Computed values

Compound & Space group & System & Functional & Remark & Result & experimental value \\
\hline
SrPtO$_3$ (strontium platinum oxide) & No. 63 & at 300 K & r²SCAN & - & lattice thermal conductivity 29 W/(m K); isotopically pure lattice thermal conductivity 29 W/(m K); lattice thermal conductivity in 100 nm grains 17 W/(m K); lattice thermal diffusivity 11 mm²/s; isochoric heat capacity 2.59 MJ/(m³ K); heat capacity weighted anharmonic linewidth percent of frequency 0.64 & - \\
Dy3CuGeS7 & P63 & at 600 K & r²SCAN & - & lattice thermal conductivity 1.0 W/(m K); isotopically pure lattice thermal conductivity 1.1 W/(m K); lattice thermal conductivity in 100 nm grains 0.87 W/(m K); lattice thermal diffusivity 0.53 mm²/s; isochoric heat capacity 1.99 MJ/(m³ K); heat capacity weighted anharmonic linewidth percent of frequency 5.1 & - \\
ScWN$_3$ (scandium tungsten nitride) & No. 11 & at 600 K & r²SCAN & - & lattice thermal conductivity (a) 6.4 W/(m K); lattice thermal conductivity (b) 9.8 W/(m K); lattice thermal conductivity (c) 6.1 W/(m K) & - \\
WMoSe$_4$ (tungsten molybdenum selenide) & No. 164 & at 300 K & r2SCAN+rVV10 & - & lattice thermal conductivity (a) 52 W/(m K); lattice thermal conductivity (b) 52 W/(m K); lattice thermal conductivity (c) 1.4 W/(m K) & - \\
BiHfIrO$_6$ (bismuth hafnium iridium oxide) & No. 163 & at 300 K & r²SCAN & - & lattice thermal conductivity (a) 2.2 W/(m K); lattice thermal conductivity (b) 2.2 W/(m K); lattice thermal conductivity (c) 2.3 W/(m K) & - \\
Mg$_2$FeTaO$_6$ (magnesium iron tantalum oxide) & No. 146 & at 300 K & r2SCAN+U & - & lattice thermal conductivity (a) 7.6 W/(m K); lattice thermal conductivity (b) 7.6 W/(m K); lattice thermal conductivity (c) 8.0 W/(m K) & - \\
CaMn$_2$SnO$_6$ (calcium manganese tin oxide) & No. 146 & at 300 K & r2SCAN+U & - & lattice thermal conductivity 7.5 W/(m K); isotopically pure lattice thermal conductivity 7.5 W/(m K); lattice thermal conductivity in 100 nm grains 4.6 W/(m K); lattice thermal diffusivity 2.7 mm²/s; isochoric heat capacity 2.77 MJ/(m³ K); heat capacity weighted anharmonic linewidth percent of frequency 1.7 & - \\
CaAu$_2$F$_8$ (calcium gold fluoride) & No. 124 & at 300 K & r²SCAN & - & lattice thermal conductivity (a) 1.3 W/(m K); lattice thermal conductivity (b) 1.3 W/(m K); lattice thermal conductivity (c) 2.0 W/(m K) & - \\
LiPrO$_2$ (lithium praseodymium oxide) & No. 14 & at 300 K & r²SCAN & - & lattice thermal conductivity (a) 3.3 W/(m K); lattice thermal conductivity (b) 2.5 W/(m K); lattice thermal conductivity (c) 2.7 W/(m K) & - \\
LaBiS3 & P21/m & at 600 K & r2SCAN+rVV10 & - & lattice thermal conductivity (a) 0.79 W/(m K); lattice thermal conductivity (b) 1.4 W/(m K); lattice thermal conductivity (c) 1.1 W/(m K) & - \\
orthorhombic AlMgB$_{14}$ & - & at 600 K & r²SCAN & metallic, and in good metals electrons carry most of the heat; the lattice part leaves out scattering by electrons, so may be too high & lattice thermal conductivity (a) 7.2 W/(m K); lattice thermal conductivity (b) 4.7 W/(m K); lattice thermal conductivity (c) 6.6 W/(m K) & - \\
ZnBeGe$_2$As$_4$ & No. 121 & at 600 K & r²SCAN & - & lattice thermal conductivity (a) 14 W/(m K); lattice thermal conductivity (b) 14 W/(m K); lattice thermal conductivity (c) 11 W/(m K) & - \\
Ge$_2$TeSe & No. 26 & at 300 K & r2SCAN+rVV10 & - & lattice thermal conductivity 2.0 W/(m K); isotopically pure lattice thermal conductivity 2.0 W/(m K); lattice thermal conductivity in 100 nm grains 1.8 W/(m K); lattice thermal diffusivity 1.2 mm²/s; isochoric heat capacity 1.59 MJ/(m³ K); heat capacity weighted anharmonic linewidth percent of frequency 3.6 & Ge2TeSe (alloy, R3m): thermal conductivity = 1 W/(m K) (300 K, less the electrons' part) \\
CuSc$_5$Te$_8$ (copper scandium telluride) & No. 216 & at 300 K & r2SCAN+rVV10 & - & lattice thermal conductivity 2.6 W/(m K); isotopically pure lattice thermal conductivity 2.6 W/(m K); lattice thermal conductivity in 100 nm grains 1.5 W/(m K); lattice thermal diffusivity 2.0 mm²/s; isochoric heat capacity 1.31 MJ/(m³ K); heat capacity weighted anharmonic linewidth percent of frequency 2.3 & - \\
ZnMg$_2$Se$_2$S & No. 36 & at 300 K & r²SCAN & - & lattice thermal conductivity 11 W/(m K); isotopically pure lattice thermal conductivity 11 W/(m K); lattice thermal conductivity in 100 nm grains 4.9 W/(m K); lattice thermal diffusivity 6.7 mm²/s; isochoric heat capacity 1.59 MJ/(m³ K); heat capacity weighted anharmonic linewidth percent of frequency 1.1 & - \\
SrP$_3$ (strontium phosphide) & No. 12 & at 300 K & r²SCAN & - & lattice thermal conductivity 2.8 W/(m K); isotopically pure lattice thermal conductivity 2.8 W/(m K); lattice thermal conductivity in 100 nm grains 1.9 W/(m K); lattice thermal diffusivity 1.7 mm²/s; isochoric heat capacity 1.63 MJ/(m³ K); heat capacity weighted anharmonic linewidth percent of frequency 1.4 & - \\
NbF$_4$ (niobium fluoride) & No. 139 & at 300 K & r2SCAN+rVV10 & - & lattice thermal conductivity 4.4 W/(m K); isotopically pure lattice thermal conductivity 4.4 W/(m K); lattice thermal conductivity in 100 nm grains 4.0 W/(m K); lattice thermal diffusivity 1.7 mm²/s; isochoric heat capacity 2.62 MJ/(m³ K); heat capacity weighted anharmonic linewidth percent of frequency 5.4 & - \\
FeTi$_2$O$_5$ (iron titanium oxide) & No. 15 & at 300 K & r2SCAN+U & - & lattice thermal conductivity (a) 5.5 W/(m K); lattice thermal conductivity (b) 6.1 W/(m K); lattice thermal conductivity (c) 6.5 W/(m K) & - \\
CaZr(BO3)2 & R-3 & at 300 K & r²SCAN & - & lattice thermal conductivity (a) 7.9 W/(m K); lattice thermal conductivity (b) 7.9 W/(m K); lattice thermal conductivity (c) 5.1 W/(m K) & - \\
CeVO4 & I41/amd & at 300 K & r2SCAN+U & - & lattice thermal conductivity 7.9 W/(m K); isotopically pure lattice thermal conductivity 7.9 W/(m K); lattice thermal conductivity in 100 nm grains 5.4 W/(m K); lattice thermal diffusivity 3.7 mm²/s; isochoric heat capacity 2.12 MJ/(m³ K); heat capacity weighted anharmonic linewidth percent of frequency 1.8 & - \\
Mg30NiVO32 & P4/mmm & at 300 K & r2SCAN+U & - & lattice thermal conductivity (a) 35 W/(m K); lattice thermal conductivity (b) 35 W/(m K); lattice thermal conductivity (c) 34 W/(m K) & - \\
Lu$_6$IrO$_{12}$ (lutetium iridium oxide) & No. 148 & at 300 K & r²SCAN & - & lattice thermal conductivity 4.1 W/(m K); isotopically pure lattice thermal conductivity 4.1 W/(m K); lattice thermal conductivity in 100 nm grains 2.8 W/(m K); lattice thermal diffusivity 1.6 mm²/s; isochoric heat capacity 2.58 MJ/(m³ K); heat capacity weighted anharmonic linewidth percent of frequency 2.1 & - \\
PdCrF$_6$ (palladium chromium fluoride) & No. 2 & at 600 K & r2SCAN+U & - & lattice thermal conductivity 4.7 W/(m K); isotopically pure lattice thermal conductivity 4.7 W/(m K); lattice thermal conductivity in 100 nm grains 4.0 W/(m K); lattice thermal diffusivity 1.4 mm²/s; isochoric heat capacity 3.28 MJ/(m³ K); heat capacity weighted anharmonic linewidth percent of frequency 5.3 & - \\
L10 FePd & P4/mmm & at 600 K & r²SCAN & metallic, and in good metals electrons carry most of the heat; by PBEsol, their part is 320 W/(m K) at 300 K; the lattice part leaves out scattering by electrons, so may be too high & lattice thermal conductivity 4.0 W/(m K); isotopically pure lattice thermal conductivity 4.0 W/(m K); lattice thermal conductivity in 100 nm grains 3.4 W/(m K); lattice thermal diffusivity 1.3 mm²/s; isochoric heat capacity 2.98 MJ/(m³ K); heat capacity weighted anharmonic linewidth percent of frequency 4.9 & - \\
Cu2O3 & R-3c & at 600 K & r²SCAN & - & lattice thermal conductivity (a) 12 W/(m K); lattice thermal conductivity (b) 12 W/(m K); lattice thermal conductivity (c) 13 W/(m K) & - \\
Cr$_2$PO$_4$I & No. 14 & at 600 K & r2SCAN+U & - & lattice thermal conductivity 1.4 W/(m K); isotopically pure lattice thermal conductivity 1.5 W/(m K); lattice thermal conductivity in 100 nm grains 1.3 W/(m K); lattice thermal diffusivity 0.60 mm²/s; isochoric heat capacity 2.40 MJ/(m³ K); heat capacity weighted anharmonic linewidth percent of frequency 4.3 & - \\
KSbO$_3$ & No. 148 & at 300 K & r²SCAN & - & lattice thermal conductivity 6.4 W/(m K); isotopically pure lattice thermal conductivity 6.4 W/(m K); lattice thermal conductivity in 100 nm grains 4.1 W/(m K); lattice thermal diffusivity 3.1 mm²/s; isochoric heat capacity 2.08 MJ/(m³ K); heat capacity weighted anharmonic linewidth percent of frequency 1.6 & - \\
ThP$_2$S$_6$ & No. 84 & at 600 K & r2SCAN+rVV10 & - & lattice thermal conductivity 0.97 W/(m K); isotopically pure lattice thermal conductivity 0.97 W/(m K); lattice thermal conductivity in 100 nm grains 0.75 W/(m K); lattice thermal diffusivity 0.64 mm²/s; isochoric heat capacity 1.51 MJ/(m³ K); heat capacity weighted anharmonic linewidth percent of frequency 4.6 & - \\
MnZnP$_2$O$_7$ & No. 14 & at 600 K & r2SCAN+U & - & lattice thermal conductivity (a) 2.1 W/(m K); lattice thermal conductivity (b) 1.8 W/(m K); lattice thermal conductivity (c) 1.9 W/(m K) & - \\
La$_2$HfSe$_5$ (lanthanum hafnium selenide) & No. 62 & at 600 K & r²SCAN & - & lattice thermal conductivity (a) 0.61 W/(m K); lattice thermal conductivity (b) 0.96 W/(m K); lattice thermal conductivity (c) 0.79 W/(m K) & - \\
CaTa$_2$O$_6$ (calcium tantalum oxide) & No. 62 & at 300 K & r²SCAN & - & lattice thermal conductivity (a) 4.3 W/(m K); lattice thermal conductivity (b) 9.9 W/(m K); lattice thermal conductivity (c) 3.7 W/(m K) & - \\
NbCrSe$_4$S & No. 11 & at 600 K & r2SCAN+rVV10 & metallic, and in good metals electrons carry most of the heat; the lattice part leaves out scattering by electrons, so may be too high & lattice thermal conductivity (a) 0.95 W/(m K); lattice thermal conductivity (b) 5.8 W/(m K); lattice thermal conductivity (c) 1.8 W/(m K) & - \\